Computed values

T′-PdLa$_2$O$_4$ (I4/mmm, tetragonal) by DFT (r2SCAN) -> volume per atom 14.9 Å^3/atom; vs experiment: volume = 14.82 Å³/atom (diffraction)
SrMn2Bi2 (P-3m1) by hybrid DFT (HSE06) -> volume per atom 30.8 Å^3/atom
cubic Sn$_4$Pd$_5$Hf$_4$ (P-43m, cubic) by DFT (r2SCAN) -> volume per atom 20.1 Å^3/atom
orthorhombic barium metasilicate by DFT (r2SCAN) -> volume per atom 16.1 Å^3/atom
monoclinic HgCsSbTe$_3$ (P2$_1$/m, monoclinic) by DFT (r2SCAN) -> volume per atom 40.0 Å^3/atom
orthorhombic AuRbO$_2$ (Pmmm, orthorhombic) by DFT (r2SCAN) -> volume per atom 17.5 Å^3/atom; vs experiment: AuRbO2 (Cmcm): volume = 20.89 Å³/atom (diffraction)
orthorhombic Bi$_2$NbRb$_7$Sb$_2$ (Imma, orthorhombic) by r²SCAN+rVV10 -> volume per atom 48.6 Å^3/atom
rhombohedral NiCoZrYSb$_2$ (R3m, rhombohedral) by DFT (r2SCAN) -> volume per atom 19.8 Å^3/atom
monoclinic V$_2$O$_3$F$_2$ (C2/m, monoclinic) by r²SCAN+U+rVV10 -> volume per atom 11.3 Å^3/atom
orthorhombic VCuTlCs$_2$Te$_4$ (P2$_1$2$_1$2$_1$, orthorhombic) by DFT (r2SCAN) -> volume per atom 38.1 Å^3/atom
tetragonal VNb$_3$O$_8$ (P-4m2, tetragonal) by DFT (r2SCAN) -> volume per atom 12.2 Å^3/atom
cubic AlLi$_3$ (Pm-3m, cubic) by DFT (r2SCAN) -> volume per atom 17.3 Å^3/atom